{"formula": "HgCdS₂", "sg": "P3m1", "xc": "DFT-LDA", "remark": "doubtful: the gap is so narrow that the bands may be crossed or inverted", "theoretical smallest direct gap [eV]": 0.050}
{"formula": "beta-V₂Zn₂O₇", "case": "uniaxial strain ∥ [100]: -1.2%", "xc": "r2SCAN meta-GGA", "lattice constant a [Å]": 6.421, "lattice constant b [Å]": 8.532, "lattice constant c [Å]": 4.991, "density [g/cm³]": 4.313, "mean distance to the nearest neighbour [Å]": 1.771, "shortest distance from V to its first shell of neighbours [Å]": 1.701}
{"formula": "TaHf4C2N3", "sg": "R-3m", "case": "+2.4% biaxial strain in the (0001) plane", "xc": "GGA-PBEsol", "density of states within about 0.2 eV of the Fermi level [states/eV per atom]": 0.285, "energy relative to the unstrained cell [meV/atom]": 20.47, "mean in-plane stress, positive in tension [GPa]": 12.01}
{"formula": "MoHfN₂", "sg": "P6̄m2", "case": "external pressure of 12 GPa", "xc": "LAK", "density of states within about 0.2 eV of the Fermi level [states/eV per atom]": 0.225, "mean Fermi velocity [10⁵ m/s]": 2.186}
{"formula": "In₂O", "sg": "Pn3̄m", "xc": "GGA-PBEsol", "density of states within about 0.2 eV of the Fermi level [states/eV per atom]": 0.518}
{"formula": "Ti₅C₂N₃", "sg": "C2/m", "xc": "PET-OMat-S (machine-learned potential)", "lowest optical phonon at the zone centre (negative if imaginary) [cm⁻¹]": 232.3}
{"formula": "WSTe", "sg": "R3m", "case": "+1% biaxial (0001) strain at constant perpendicular cell length", "xc": "PET-OMat-S+D3(BJ) (machine-learned potential)", "remark": "without LO-TO splitting", "highest zone-center phonon frequency [cm-1]": 392}
{"formula": "SrPbSn2O6", "sg": "P4/mmm", "case": "on the lattice of SrCaSn2O6", "xc": "GGA-PBE", "mean distance to the nearest neighbour [Å]": 2.208, "mean distance from the Pb site to its 12 nearest neighbours [Å]": 2.908}
{"formula": "In₂Ge₂O₇", "sg": "Fd3̄m", "case": "(001) plane strained biaxially by +3.6%", "xc": "r2SCAN meta-GGA", "mean electron effective mass [m_e]": 0.19}
{"formula": "NbTiO₄", "sg": "I4̄m2", "xc": "GGA-PBE", "density of states within about 0.2 eV of the Fermi level [states/eV per atom]": 0.563, "spin polarisation near the Fermi level [%]": 61.07, "largest spin moment on one atom [μB]": 0.371}
{"formula": "Zn₅MgS₆", "sg": "R3", "xc": "SevenNet-0 (machine-learned potential)", "volume [Å³/atom]": 21}
{"formula": "L21 InAu₂Yb", "case": "(111) plane strained biaxially by +0.75%", "xc": "GGA-PBEsol", "volume [Å³/atom]": 20, "experimental value": "unstrained InAu2Yb (Fm-3m): volume = 20.18 Å³/atom (diffraction)"}